Ni₄PtAu (P4/mmm)
functional: r²SCAN
E_f: 0.03 eV/atom

NaAlSiO₄ (P3̄)
functional: r2SCAN+U
volume: 12.0 Å³ per atom
observed: NaAlSiO4 (P32): volume 13.44 Å³/atom (300 K, diffraction)

LiMnP (P4/nmm)
functional: r2SCAN+rVV10
computed E_g (direct): 1.31 eV

K2O (C2/m)
functional: HSE06
E_f: -0.89 eV/atom
observed: K2O (Fm-3m): formation enthalpy -361.5 kJ/mol (298 K)

PtSi2As2 (Cc)
functional: r2SCAN+rVV10
shear modulus: 74 GPa
Young's modulus: 186 GPa

Na₂MgSn (F4̄3m)
functional: the RPA on formation and cohesion (on PBEsol's orbitals)
remark: from white Sn
ACFDT-RPA formation energy: -0.26 eV/atom

lead manganese tungstate (R3m)
functional: r2SCAN+U
computed E_g (direct): 1.98 eV

BaTb₂O₄ (Pnma)
functional: r2SCAN+rVV10
ρ_calc: 7.90 g/cm³
decomposition energy (negative if stable): -41 meV atom⁻¹

Th₂AsN₂ (P3̄m1)
functional: r2SCAN+rVV10
volume: 20.6 Å³ per atom

CsMn₂F₆ (Imma)
functional: r2SCAN+U
ρ_calc: 3.97 g/cm³
decomposition energy (negative if stable): -16 meV atom⁻¹

Li₂CuAs (P6₃/mmc)
functional: PBE
E_f: -0.53 eV/atom

Co₂Pd₄Pt₄Si (P4/mmm)
functional: r²SCAN
E_f: -0.21 eV/atom

LaTiTaO₆ (C2)
functional: PBE
net spin moment: 0.00 μB per atom

spinel LiV₂O₄
functional: r²SCAN
volume: 9.9 Å³ per atom
observed: volume 10.00 Å³/atom (295 K, diffraction)

LaC₄ (Pbam)
functional: PBE
E_f: 0.07 eV/atom

Ca₄Mg₃In (Im3̄m)
functional: r²SCAN
E_f: -0.22 eV/atom

RbCdAs (P6̄m2)
functional: HSE06 with spin-orbit coupling
computed energy band gap: 0.31 eV

LaPt₂GeSi (P4/nmm)
functional: the RPA on formation and cohesion (on PBEsol's orbitals)
ACFDT-RPA formation energy: -1.04 eV/atom

NiAs-type chromium(II) selenide
functional: r2SCAN+rVV10
net spin moment: 2.00 μB per atom

BaCu₂Se₂ (Pnma)
functional: PBE
E_f: -0.90 eV/atom

BiScSe₃ (P2/m)
functional: r2SCAN+rVV10
ρ_calc: 6.12 g/cm³
decomposition energy (negative if stable): 61 meV atom⁻¹
cohesion energy: 4.12 eV/atom

Fe₉Si (Cmmm)
functional: PBE
ρ_calc: 7.83 g/cm³
decomposition energy (negative if stable): 21 meV atom⁻¹
cohesion energy: 4.98 eV/atom
electronic density of states at the Fermi level N(E_F): 0.88 per eV per atom
observed: Fe0.9Si0.1 (disordered bcc solid solution, Im-3m): density 7.55 g/cm³ (298 K, approximate value)

Yb₃CdIn₂ (P3̄m1)
functional: r²SCAN
E_f: -0.56 eV/atom

TlPt₂O₃ (R3̄m)
functional: r2SCAN+rVV10
ρ_calc: 10.91 g/cm³
decomposition energy (negative if stable): 151 meV atom⁻¹
cohesion energy: 4.43 eV/atom

Ni₅Al₃ (Im3̄m)
functional: r²SCAN
K_0: 190 GPa

SrMnO2 (P63mc)
functional: r2SCAN+U
E_f: -2.40 eV/atom

La2Cu2O5 (P2/c)
functional: r²SCAN
E_f: -2.34 eV/atom

Hf₆CuGa₂ (P6̄2m)
functional: r²SCAN
shear modulus: 71 GPa
Young's modulus: 180 GPa

CsAg2F7 (Cmce)
functional: r²SCAN
remark: the crystal is unstable
reaction energy for F₂ evolution: -2.44 eV per molecule

NiPd2Be2 (I4/mmm)
functional: r²SCAN
E_f: -0.46 eV/atom

NaCaBr₃ (R3̄)
functional: r²SCAN
optical dielectric constant calculated with r2SCAN: 2.86

Mn2FePd6Cu (I-4m2)
functional: r²SCAN
ρ_calc: 10.07 g/cm³
decomposition energy (negative if stable): 59 meV atom⁻¹
cohesion energy: 4.24 eV/atom
electronic density of states at the Fermi level N(E_F): 0.36 per eV per atom